We ran DFT-PBE on lead-tin yellow type I (Pb2SnO4) (space group P4_2/mbc) (-2.4% biaxial strain in the (100) plane) and found that its strain energy per atom is 4.633 meV atom⁻¹ and its mean in-plane normal stress in the tension-positive convention is -1.609 GPa.
We ran PET-OMat-S (machine-learned potential) on Pt6CoMn (space group P4mm) (+1% uniaxial strain along [100]) and found that its V/N is 14.9 Å³/atom.
We ran optB88-vdW on Mo3ZrSe3Te5 (space group Pm) (+2.25% biaxial strain in the (001) plane) and found that its mean density of states in a window of roughly ±0.4 eV centred on EF is 0.487 states/eV per atom.
We ran PET-OMat-S (machine-learned potential) on NiPtCoFe (space group Pmmm) and found that its V/N is 12.4 Å³/atom.
When Ge5O6 (space group P21/c) is calculated with rev-vdW-DF2, the heat of formation is -1.48 eV/atom.
We ran DFT-PBE on InAuO3 (space group C2/c) (-2% biaxial strain in the (010) plane) and found that its (010) out-of-plane strain is 0.890 %.
We ran LDA (VWN) on RuCo3Ge2Si2 (space group Cm) and found that its mean density of states in a window of roughly ±0.2 eV centred on EF is 0.585 states/eV per atom.
We ran SevenNet-l3i5 (machine-learned potential) on CdInScO4 (space group R3m) and found that its V/N is 14.2 Å³/atom.
We ran DFT-PBE on a two-dimensional (2D) nanosheet of platinum diselenide and found that its lattice constant a is 3.743 Å, its avg. NN distance rNN is 2.527 Å and its out-of-plane distance between the outermost atoms is 2.619 Å.
When nickel orthotellurate (space group R3) is calculated with DFT-PBEsol, the lattice constant a is 5.069 Å, the c is 13.74 Å, the calculated density is 6.512 g/cm³ and the avg. NN distance rNN is 1.987 Å. As measured, Ni3TeO6 (R3) has a = 5.106, c = 13.762 Å (295 K, X-ray powder diffraction).
We ran PET-OMat-S (machine-learned potential) on Ti (space group P6/mmm) and found that its shear modulus (VRH average) is 62.95 GPa, its isotropic Young's modulus in the Voigt–Reuss–Hill (VRH) scheme is 157.6 GPa, its single-crystal elastic constant C11 is 203.0 GPa, its single-crystal elastic constant C12 is 85.95 GPa, its single-crystal elastic constant C13 is 29.14 GPa and its single-crystal elastic constant C33 is 259.4 GPa. Measurements on it find a shear modulus of 60 GPa (polycrystal, resonant ultrasound), a Young's modulus of 152 GPa (polycrystal, resonant ultrasound), a C11 of 178.9 GPa (300 K, measured polycrystal stiffness), a C12 of 90.2 GPa (300 K, measured polycrystal stiffness), a C13 of 60.8 GPa (300 K, measured polycrystal stiffness) and a C33 of 228.4 GPa (300 K, measured polycrystal stiffness).
When Sc2LaN3 (space group P-3m1) is calculated with MACE-MPA-0+D3(BJ) (machine-learned potential), the shear modulus (VRH average) is 110.1 GPa, the isotropic Young's modulus in the Voigt–Reuss–Hill (VRH) scheme is 271.9 GPa, the single-crystal elastic constant C11 is 299.2 GPa, the single-crystal elastic constant C12 is 90.61 GPa, the single-crystal elastic constant C13 is 101.8 GPa and the single-crystal elastic constant C33 is 359.1 GPa.
We ran DFT (r2SCAN) on AuAl (space group Cmmm) and found that its mean density of states in a window of roughly ±0.2 eV centred on EF is 0.202 states/eV per atom and its mean Fermi speed is 13.67 10⁵ m/s.
We ran DFT-PBE on GaCa (space group Cmcm) and found that its heat of formation is -0.47 eV/atom.
We ran DFT-PBE on MoVTi2N4 (space group Cm) (+3.6% biaxial strain in the (010) plane) and found that its mean density of states in a window of roughly ±0.2 eV centred on EF is 0.464 states/eV per atom, its strain energy per atom is 34.80 meV atom⁻¹ and its mean in-plane normal stress in the tension-positive convention is 15.27 GPa.
We ran optB88-vdW on Mn4Na4PAs3 (space group Pmm2) (no spin) (remark: doubtful: it includes the strain energy of another functional's geometry) and found that its energy difference ΔE with respect to the ferromagnetically initialised state is 183.5 meV per Mn atom.
When cubic perovskite cesium calcium fluoride is calculated with PET-MAD-S 1.6 (machine-learned potential), the V/N is 18.4 Å³/atom.
When hcp copper (space group P6_3/mmc) is calculated with EAM (force field) (remark: doubtful), the relative energy vs. the I4/mmm polymorph is -23.37 meV atom⁻¹.
We ran vdW-DF-C09 on NbTaV2O8 (space group Pm) (spins ferromagnetic) and found that its mean density of states in a window of roughly ±0.4 eV centred on EF is 0.432 states/eV per atom, its near-EF spin polarization is 61.94 % and its max. atomic spin moment ms is 1.501 Bohr magnetons.
We ran PET-MAD-S 1.6 (machine-learned potential) on rocksalt strontium sulfide (+1% uniaxial strain along [001]) (remark: without LO-TO splitting) and found that its highest Γ-point phonon frequency is 191 cm-1. In the lab, unstrained SrS (Fm-3m) shows a zone-centre TO phonon of 185 cm⁻¹.
We ran MACE-MPA-0 (machine-learned potential) on HfNb2TiO8 (space group Cmm2) (remark: without LO-TO splitting) and found that its highest Γ-point phonon frequency is 608 cm-1.
When RuZrSr2O6 (space group Pmna) is calculated with DFT-PBE, the heat of formation is -2.50 eV/atom.
When V3La2Ge4Si (space group Ibam) is calculated with DFT-PBE, the lattice constant a is 10.22 Å, the cell length b is 12.95 Å and the c is 5.851 Å.
We ran DFT-PBE on Pb2SnS3 (space group Immm) (+1.5% biaxial strain in the (001) plane) (remark: without LO-TO splitting) and found that its highest Γ-point phonon frequency is 198 cm-1.
When AlRuMnTa (space group F-43m) (-0.5% biaxial strain in the (001) plane) is calculated with PET-OMat-S (machine-learned potential), the strain energy per atom is 0.721 meV atom⁻¹ and the mean in-plane normal stress in the tension-positive convention is -1.562 GPa.
We ran r2SCAN+rVV10 on W2Co2CuAl3 (space group Pmmm) (-1.5% biaxial strain in the (100) plane) and found that its theoretical Eg is 0.00 eV.
We ran DFT-PBE on GeSi2O6 (space group C222) (-1% uniaxial strain along [001]) (remark: doubtful) and found that its shortest Ge–neighbor distance in the first coordination shell is 1.759 Å and its longest Ge–neighbour distance in the first coordination sphere is 1.759 Å.
We ran DFT-PBE on ordered CuS0.5Se0.5 (space group P3m1) (at 5 GPa) and found that its volume change is -5.843 %.
When orthorhombic tridymite (silica) (space group C222_1) (+1.5% biaxial strain in the (001) plane) is calculated with DFT-PBEsol, the theoretical Eg is 5.56 eV. Measurements on unstrained SiO2 (quartz, P3121) find a band gap of 9.0 eV (approximate).
We ran DFT (LDA) on GaNO4 (space group I-4) and found that its single-crystal elastic constant C13 is 55.09 GPa, its single-crystal elastic constant C33 is 73.85 GPa and its single-crystal elastic constant C44 is 34.97 GPa.
We ran DFT-PBEsol on SnInHgAu2 (space group P-6m2) and found that its V/N is 22.8 Å³/atom.
We ran DFT (r2SCAN) on Pb2Zn3Ag3 (space group Pmm2) (on the lattice of Ag3Zn3Sn2) and found that its mean density of states in a window of roughly ±0.2 eV centred on EF is 0.281 states/eV per atom.